Computed values

infinite-layer SrCuO2 [P4/mmm] / PBEsol+SOC / calculated E_gap 0.00 eV [experimental value: SrCuO2 (Cmcm): optical gap 1.42 eV (roughly, for light polarised along the Cu–O chains, at 300 K, by optical absorption and photoreflectance, on a single crystal)]
intermetallic Fe₂Co [#164], (0001) biaxial strain, ε = -1.2% / DFT-HSE06 / calculated E_gap 0.00 eV
CoNi₃Si₄ (cobalt nickel silicide) [#26], (001) biaxial strain, ε = -4.5% / DFT-PBEsol / calculated E_gap 0.00 eV
Ca₂AsI [#156], shear strain of +1.12% between the [0001] and [11̄00] directions / GW (G0W0 from PBE) / calculated E_gap 2.95 eV